## Pt1 Se3 Te1 Zr1 [Cm, No. 8], 1.5 GPa
rev-vdW-DF2 results
density of states within about 0.2 eV of the Fermi energy: 0.283 states/eV per atom

## Cd1 O5 Rh1 Sr2 [Immm, No. 71], under biaxial strain of -1.5% in the (001) plane
HSE06 results
remark: doubtful: the k-mesh, or the interpolation on it, may be too coarse
density of states within about 0.2 eV of the Fermi energy: 0.085 states/eV per atom

## Ni1 Si3 Zr1 [Cmmm, No. 65], 6 GPa
optB86b-vdW results
density of states within about 0.2 eV of the Fermi energy: 0.207 states/eV per atom

## Cu1 Ni1 Sn8 [C222, No. 21]
r2SCAN results
density of states within about 0.2 eV of the Fermi energy: 0.369 states/eV per atom

## Hg2 Sb2 Zn1 [P3m1, No. 156]
r2SCAN results
density of states within about 0.2 eV of the Fermi energy: 0.397 states/eV per atom

## Na2CuSbS4 [Amm2], +1.5% biaxial strain in the (001) plane
vdW-DF2 results
remark: doubtful
density of states within about 0.2 eV of the Fermi energy: 0.711 states/eV per atom

## Mo3 W4 [R-3m, No. 166], under biaxial strain of -2.4% in the (0001) plane
r2SCAN results
density of states within about 0.2 eV of the Fermi energy: 0.472 states/eV per atom
strain energy: 29.54 meV/atom
mean in-plane stress σ∥ (positive = tensile): -12.50 GPa

## Al1 Au1 Co1 [F-43m, No. 216]
rSCAN results
remark: not the ground state
density of states within about 0.2 eV of the Fermi energy: 0.860 states/eV per atom
mean carrier speed at the Fermi energy: 3.908 10⁵ m/s
spin polarisation in the vicinity of the Fermi level: -57.60 %
maximum spin magnetic moment on a single atom: 1.943 μ_B

## Co1 Nb5 W4 [P4/mmm, No. 123], under biaxial strain of -3% in the (100) plane
r2SCAN+SOC results
remark: not the ground state; doubtful
density of states within about 0.2 eV of the Fermi energy: 0.696 states/eV per atom

## Cu5 Ni1 Pt4 [P4/mmm, No. 123]
r2SCAN results
density of states within about 0.2 eV of the Fermi energy: 0.878 states/eV per atom
spin polarisation in the vicinity of the Fermi level: -30.01 %
maximum spin magnetic moment on a single atom: 0.484 μ_B

## Ta4Ni [Fmmm]
r2SCAN+rVV10 results
density of states within about 0.2 eV of the Fermi energy: 1.060 states/eV per atom

## In1 Ir1 O6 Sr2 [C2/m, No. 12]
vdW-DF-C09 results
density of states within about 0.2 eV of the Fermi energy: 0.508 states/eV per atom
spin polarisation in the vicinity of the Fermi level: -67.26 %
maximum spin magnetic moment on a single atom: 1.023 μ_B

## Ag3 Sn1 [Imm2, No. 44]
r2SCAN results
density of states within about 0.2 eV of the Fermi energy: 0.270 states/eV per atom
mean carrier speed at the Fermi energy: 10.53 10⁵ m/s
structural energy difference relative to the Pmmn form: 44.74 meV/atom

## Co3 Mn1 [P4/mmm, No. 123]
r2SCAN results
density of states within about 0.2 eV of the Fermi energy: 0.823 states/eV per atom
spin polarisation in the vicinity of the Fermi level: -49.59 %
maximum spin magnetic moment on a single atom: 3.382 μ_B
lab value: Co0.75Mn0.25 (alloy, Fm-3m): ordered moment = 0.6 μB (for Co, average moment)

## Ba2LaCoO6 [Fm-3m], -1% biaxial strain in the (001) plane
vdW-DF2 results
density of states within about 0.2 eV of the Fermi energy: 0.535 states/eV per atom
spin polarisation in the vicinity of the Fermi level: -99.76 %
maximum spin magnetic moment on a single atom: 1.294 μ_B

## Al4 Cu2 Ti3 [C2/m, No. 12]
HSE06 results
density of states within about 0.2 eV of the Fermi energy: 0.378 states/eV per atom